Calculated properties

1. NbV2SnO8 [Immm]: r2SCAN meta-GGA magnetic moment 0.25 μB/atom
2. cubic InN4Nb3 [Pm-3m]: DFT (PBE) (remark: doubtful: it includes the strain energy of another functional's geometry) E_f -0.43 eV per atom
3. α-GeSe, two-dimensional crystal, 1 ML: PBE0@PBE computed VBM–CBM gap 2.23 eV [measured: GeSe (Pnma): band gap 1.26 eV (nanostructure, 4 layers, diffuse reflectance)]
4. orthorhombic Al5PtTh2 [Amm2]: DFT (PBEsol) (remark: doubtful: the cell and its end members may not have kept one structure) ΔE_mix vs. P63/mmc ThPt3 and P63/mmc ThAl3 -77.05 meV/atom